YRh2Sn [I4/mmm]
functional: PBEsol
single-crystal elastic constant C13: 135.0 GPa
single-crystal elastic constant C33: 197.8 GPa
single-crystal elastic constant C44: 68.77 GPa
Poisson's ratio νH in the Hill approximation: 0.338
speed of sound (longitudinal, polycrystalline): 4.843 km/s
speed of sound (shear waves, polycrystal): 2.397 km/s

Al2Ag2Se2TeS [P1]
functional: r²SCAN
formation energy: -0.70 eV per atom

Ag2UO4 (silver uranium oxide) [I4/mmm]
functional: r2SCAN-L
harmonic mean of the directional hole effective masses: 1.245 mₑ

KBiSe2 (potassium bismuth selenide) [R3m]
functional: MACE-MPA-0+D3(BJ) (machine-learned potential)
volume per atom: 30.1 Å³/atom
lab value: KBiSe2 (R-3m): volume 30.22 Å³/atom (298 K, diffraction)

SrSiAs2 [I-42d]
functional: PBEsol
average electron effective mass: 0.38 mₑ

Ti2C (dititanium carbide) [Cmcm], same cell size and shape as Ti2O
functional: r²SCAN
⟨dNN⟩: 2.030 Å
C-site bond length averaged over the 6 nearest neighbours: 2.096 Å

K4PtP2S8 [P-1]
functional: r2SCAN+rVV10
formation energy: -1.05 eV per atom

CrMn2Ni intermetallic [P4/mmm]
functional: PBEsol+SOC
remark: doubtful
calculated energy band gap: 0.00 eV

AlIn3P2As2 [Cmm2]
functional: PET-OMAD-S (machine-learned potential)
lattice thermal conductivity at 300 K, averaged over x, y and z: 15.42 W/m·K
Tr(κL)/3 at 300 K with zero isotopic mass variance: 15.45 W/m·K

CaNiC (calcium nickel carbide) [P42/mmc]
functional: PBEsol
frequency of the lowest Γ-point optical mode (negative values denote imaginary frequencies): 101.3 cm-1

PbNb2O6 (lead metaniobate) [C2/m], under biaxial strain of -1.5% in the (001) plane
functional: HSE06
a: 9.858 Å
b lattice parameter: 3.796 Å
c lattice constant: 7.643 Å
mass density: 6.168 g/cm^3
⟨dNN⟩: 1.929 Å
shortest Pb–neighbor distance in the first coordination shell: 2.540 Å
lab value: unstrained PbNb2O6 (phase not stated): density 6.6 g/cm³ (298 K)

CsHg2 [Imma]
functional: HSE06
remark: doubtful: it relaxed to a cell whose proportions differ from the given one's by over 8%; without LO-TO splitting
top zone-centre optical mode: 58 cm-1

YCuSSe [P3m1]
functional: PET-OMat-S+D3(BJ) (machine-learned potential)
volume per atom: 21.2 Å³/atom

ZnY2ScC (zinc yttrium scandium carbide) [P4/mmm]
functional: r²SCAN
formation energy: -0.46 eV per atom

Cd5ZnS6 (cadmium zinc sulfide) [P3m1]
functional: PET-OMat-S (machine-learned potential)
lattice thermal conductivity at 300 K, averaged over x, y and z: 7.949 W/m·K
κL perpendicular to c at 300 K: 7.472 W/m·K
c-axis component of the lattice thermal conductivity tensor at 300 K: 8.904 W/m·K
Tr(κL)/3 at 300 K with zero isotopic mass variance: 8.222 W/m·K

AuAg4In3 [P-6m2]
functional: rVV10
remark: doubtful
DOS near EF (about ±0.2 eV): 0.358 states/eV per atom